Computed values

Formula, Space group, Functional, Remark, Bulk modulus K [GPa], measured
CaTaN2, I41/amd, PET-OMAD-S (machine-learned potential), -, 209, -
Nb, Cccm, DFT (PBEsol), -, 177, Nb (Im-3m): bulk modulus 170 GPa
Co3Cu2Al, C2/m, SevenNet-0 (machine-learned potential), -, 160, -
SnS2, "R-3m, #166", rev-vdW-DF2, -, 34, SnS2 (P-3m1): bulk modulus 27.9 GPa
AlInSi2Te6, "P312, #149", r2SCAN+D3(BJ), -, 28, -
Pt3Cu3Ga2, "Pmmm, #47", HSE06 hybrid DFT, -, 181, -
MgLaZn2In, "C2, #5", MACE-MPA-0 (machine-learned potential), -, 58, -
MgSn3S2Se2, "R-3m, #166", SevenNet-l3i5 (machine-learned potential), -, 53, -
IrIn4, "Im-3m, #229", r2SCAN meta-GGA, -, 85, -
MgTaCo2, "Fm-3m, #225", PET-OMat-S (machine-learned potential), -, 165, -
KYZnCl6, "P312, #149", BEEF-vdW, -, 20, -
TiRhCoPb, F-43m, HSE06 hybrid DFT, not the ground state, 163, -
Cd2Mg4S3Se3, P3m1, DFT (PBEsol), -, 53, -
FePdCu2, I-4m2, DFT-LDA, -, 201, -
YbPd2, "Fd-3m, #227", PET-OMat-S (machine-learned potential), -, 120, -
Fe6Al2N, "P4/mmm, #123", PET-OMat-S (machine-learned potential), -, 141, -